Calculated properties

[anisotropic Eliashberg theory in r2SCAN] LaPdSn3 (space group I4mm): superconducting transition temperature from anisotropic Eliashberg theory with the r2SCAN functional = 0.0 K
[anisotropic Eliashberg theory in r2SCAN] BPRh2Sr (space group P4/nmm): superconducting transition temperature from anisotropic Eliashberg theory with the r2SCAN functional = 2.2 K
[anisotropic Eliashberg theory in r2SCAN] PbSeTh (space group P4/nmm): superconducting transition temperature from anisotropic Eliashberg theory with the r2SCAN functional = 0.0 K
[anisotropic Eliashberg theory in r2SCAN] Pt7Ga (space group Fm-3m): superconducting transition temperature from anisotropic Eliashberg theory with the r2SCAN functional = 1.8 K
[anisotropic Eliashberg theory in r2SCAN] fluorite-type PtGa2 (space group Fm-3m): superconducting transition temperature from anisotropic Eliashberg theory with the r2SCAN functional = 2.3 K; vs observed: superconducting temperature 1.8 K (CaF2 type)
[anisotropic Eliashberg theory in r2SCAN] AuSi3Sr (space group I4mm): superconducting transition temperature from anisotropic Eliashberg theory with the r2SCAN functional = 1.5 K; vs observed: superconducting temperature 1.54 K (by magnetisation and transport measurements, on a polycrystal)
[anisotropic Eliashberg theory in r2SCAN] Li2SrGe2 (space group I4/mmm): superconducting transition temperature from anisotropic Eliashberg theory with the r2SCAN functional = 0.0 K
[anisotropic Eliashberg theory in r2SCAN] AlHgZr3 (space group Cmmm): superconducting transition temperature from anisotropic Eliashberg theory with the r2SCAN functional = 1.1 K
[anisotropic Eliashberg theory in r2SCAN] Hg4Ir (space group Im-3m): superconducting transition temperature from anisotropic Eliashberg theory with the r2SCAN functional = 0.7 K
[anisotropic Eliashberg theory in r2SCAN] MoSc2Tc7Zr2 (space group R3m): superconducting transition temperature from anisotropic Eliashberg theory with the r2SCAN functional = 14.2 K
[anisotropic Eliashberg theory in r2SCAN] ordered Nb3Sn0.25Ge0.75 (space group Fm-3): superconducting transition temperature from anisotropic Eliashberg theory with the r2SCAN functional = 24.7 K
[anisotropic Eliashberg theory in r2SCAN] BeSc2Tc (space group Fm-3m): superconducting transition temperature from anisotropic Eliashberg theory with the r2SCAN functional = 3.6 K
[anisotropic Eliashberg theory in r2SCAN] AlCu2Sc (space group Fm-3m): superconducting transition temperature from anisotropic Eliashberg theory with the r2SCAN functional = 0.0 K
[anisotropic Eliashberg theory in r2SCAN] CPbSc2 (space group P63/mmc): superconducting transition temperature from anisotropic Eliashberg theory with the r2SCAN functional = 0.8 K
[anisotropic Eliashberg theory in r2SCAN] IrLaPSi2 (space group I4mm): superconducting transition temperature from anisotropic Eliashberg theory with the r2SCAN functional = 1.9 K
[anisotropic Eliashberg theory in r2SCAN] Ru2BeSi (space group Fm-3m): superconducting transition temperature from anisotropic Eliashberg theory with the r2SCAN functional = 1.2 K
[anisotropic Eliashberg theory in r2SCAN] Bi3La4Te (space group Pm-3m): superconducting transition temperature from anisotropic Eliashberg theory with the r2SCAN functional = 0.0 K
[anisotropic Eliashberg theory in r2SCAN] Zr2TiMoGa2 (space group Immm): superconducting transition temperature from anisotropic Eliashberg theory with the r2SCAN functional = 1.0 K
[anisotropic Eliashberg theory in r2SCAN] BeCuNb4 (space group P4/mcc): superconducting transition temperature from anisotropic Eliashberg theory with the r2SCAN functional = 2.4 K
[anisotropic Eliashberg theory in r2SCAN] CaHSi (space group R-3m): superconducting transition temperature from anisotropic Eliashberg theory with the r2SCAN functional = 0.2 K
[anisotropic Eliashberg theory in r2SCAN] Be2Ir3Si (space group P-3m1): superconducting transition temperature from anisotropic Eliashberg theory with the r2SCAN functional = 0.0 K
[anisotropic Eliashberg theory in r2SCAN] N5NbTi4 (space group I4/m): superconducting transition temperature from anisotropic Eliashberg theory with the r2SCAN functional = 15.9 K
[anisotropic Eliashberg theory in r2SCAN] hcp HMo: superconducting transition temperature from anisotropic Eliashberg theory with the r2SCAN functional = 3.3 K
[anisotropic Eliashberg theory in r2SCAN] NaRe2O6 (space group Fm-3m): superconducting transition temperature from anisotropic Eliashberg theory with the r2SCAN functional = 0.0 K